DFT results

Q: What does PET-OMAD-S (machine-learned potential) give for zinc tungstate(001) surface (P2/c) (5.0 Å film)?
A: The surface energy is 0.69 J m-2.

Q: What does Stillinger-Weber (force field) give for CdZnTe₂ (P3m1)?
A: The volume is 31.0 Å³/atom.

Q: What does LDA give for InAlPAs (R3m)?
A: The a-axis length is 4.039 angstrom, the c-axis lattice parameter is 19.89 angstrom, the volumetric mass density is 4.390 g cm⁻³, the average nearest-neighbour interatomic distance is 2.450 angstrom and the shortest interatomic distance is 2.425 angstrom.

Task: estimate the PBEsol result for the (11-20) surface of rhombohedral LaAlO3 (R-3c) (10.7 Å film).
Answer: surface energy 1.42 J m-2

Q: What does optB88-vdW give for a (101̄0) surface slab of platinum ditelluride (about 14 Å thick, with S for the outermost Te) (remark: doubtful)?
A: The N(E) within ~0.2 eV of EF is 0.489 states/eV per atom.

Task: estimate the PET-OMat-S (machine-learned potential) result for the neutral H interstitial (Hᵢ) in MnFe₃ (P4/mmm) (under +1% of biaxial strain in the (001) plane, 32-atom cell, Mn-rich).
Answer: ΔEf 0.12 eV

Task: estimate the PBE result for Si₄O₇N (P1) (close pair).
Answer: net magnetic moment of the simulation cell (spin only) 2 μB, maximum local spin moment 0.573 μB and pair interaction energy (negative = attractive) -0.271 eV

Q: What does PBEsol give for a (0001) film of HfSn2 (about 13 Å thick, with Pb for the outermost Sn)?
A: The calculated energy gap is 0.00 eV.

Task: estimate the GFN1-xTB (tight binding) result for a nanosheet of ZrPtSe₄.
Answer: calculated energy gap 0.17 eV

Task: estimate the PET-OMat-S (machine-learned potential) result for a neutral Si vacancy in diamond cubic Si (Fd-3m) (32-atom cell, from the pure elements).
Answer: ΔEf 3.70 eV
Experiment gives Si (Fd-3m) a vacancy formation energy of 3.6 eV (error 0.5 eV).

Q: What does LDA give for In incorporated on the Zn sublattice (In_Zn) in CdZnSe₂ (R3m) (1 in 7)?
A: The a-axis length is 4.144 angstrom, the c-axis lattice parameter is 20.28 angstrom, the average of the 4 shortest interatomic distances from the doping site is 2.691 angstrom and the ΔV/V (per-atom volumes) is 2.927 %.

Task: estimate the PBEsol result for a neutral vacant Ga site (Va_Ga) (site 2 of 3) in Ga₅Al₂Sb₇ (Imm2) (28-atom cell, from the pure elements) (remark: doubtful).
Answer: ΔEf 2.06 eV

Task: estimate the LDA result for Cd₅STe₄(112̄0) surface (R3m) (4.5 Å film).
Answer: calculated minimum direct band gap 1.906 eV

Task: estimate the PBE result for Zr incorporated on the Sc sublattice (Zr_Sc) in scandium monosulfide (Immm) (under -0.75% of biaxial strain in the (110) plane, 6.25% Zr).
Answer: N(E) within ~0.4 eV of EF 0.513 states/eV per atom

Q: What does PBE give for the neutral H interstitial (Hᵢ) in inverse spinel magnesium gallate (Imma) (28-atom cell, from the pure elements) (remark: doubtful: it includes the strain energy of another functional's geometry)?
A: The ΔEf is 2.50 eV.

Q: What does PBEsol give for Cu₄Al₃(100) surface (C2/m) (4.2 Å film)?
A: The N(E) within ~0.2 eV of EF is 0.403 states/eV per atom.

Q: What does MACE-MPA-0 (machine-learned potential) give for rh-indium oxide(0001) surface (7.2 Å film)?
A: The surface energy is 1.07 J m-2.

Q: What does PBEsol give for Sn₂PbO₄ (P4₂/mbc)?
A: The VRH shear modulus G is 13.62 GPa, the E_VRH is 37.26 GPa, the elastic stiffness constant C11 is 50.06 GPa, the elastic stiffness constant C12 is 46.66 GPa, the elastic stiffness constant C13 is 31.79 GPa and the elastic stiffness constant C33 is 116.2 GPa.

Task: estimate the PET-MAD-S 1.6+D3(BJ) (machine-learned potential) result for Br incorporated on the S sublattice (Br_S) (site 1 of 2) in Ga₂SeS (P3m1) (1 in 8).
Answer: energy of substitution 1.00 eV

Task: estimate the vdW-DF-cx result for a nanosheet of carbon (R3̄m) (1 layer).
Answer: cleaving energy 0.48 J m-2

Task: estimate the PBEsol result for a nanosheet of BiSbTe₃ (P2₁/m) (2 layers).
Answer: E_vac − E_VBM 4.87 eV

Task: estimate the PBE result for TaWSi₄(010) surface (Cmmm) (15.9 Å film) (remark: doubtful: it includes the strain energy of another functional's geometry).
Answer: surface energy 2.28 J m-2

Q: What does r²SCAN give for PtNiGe₂(010) surface (P2₁/m) (3.6 Å film) (remark: doubtful: it includes the strain energy of another functional's geometry)?
A: The surface energy is 1.04 J m-2.

Q: What does PBEsol give for a neutral Al vacancy in KAlF4 (P4/mbm) (24-atom cell)?
A: The average outward relaxation of the first-neighbor shell around the defect is 0.116 angstrom and the maximum change in position of a host atom is 1.331 angstrom.

Q: What does PBEsol give for a neutral Mn antisite on the Zn site (Mn_Zn) in MnZn (Pm3̄m) (32-atom cell, Mn-rich)?
A: The ΔEf is 0.67 eV.

Q: What does HSE06 give for Mg₂HfSiAs₄ (I4̄)?
A: The calculated width of the largest electronic gap close to EF is 1.674 eV and the calculated E_gap (HOMO-LUMO) is 1.674 eV.

Task: estimate the HSE06@PBE result for the (001) face of paratellurite (tellurium dioxide) (7.4 Å film).
Answer: calculated energy gap 4.49 eV
In the lab, bulk TeO2 (P41212) shows an optical gap of 3.5 eV.

Q: What does PBE give for a neutral Pd antisite on the S site (Pd_S) (site 1 of 6) in a sheet of PdTaNbS₆ (27-atom cell)?
A: The thickness between the outermost atoms is 3.743 angstrom, the average outward relaxation of the first-neighbor shell around the defect is 0.055 angstrom and the maximum change in position of a host atom is 0.097 angstrom.

Q: What does r²SCAN+D3(BJ) give for TaW2ZrSe6S2 (Pm)?
A: The formation energy from the elements is -0.89 eV per atom.

Task: estimate the vdW-DF-cx result for CdI2-type MgI2 (P-3m1).
Answer: volume 34.1 Å³/atom
In the lab, it shows a volume of 34.18 Å³/atom (150 K, diffraction).

Task: estimate the PBEsol result for a neutral vacant Ti site (Va_Ti) in TiNiSi₂ (P4/mmm) (32-atom cell).
Answer: average outward relaxation of the first-neighbor shell around the defect -0.117 angstrom and maximum change in position of a host atom 0.125 angstrom

Q: What does PBE give for a (111) surface slab of cobalt disilicide (about 9 Å thick, with Cu for the outermost Si)?
A: The N(E) within ~0.2 eV of EF is 0.361 states/eV per atom.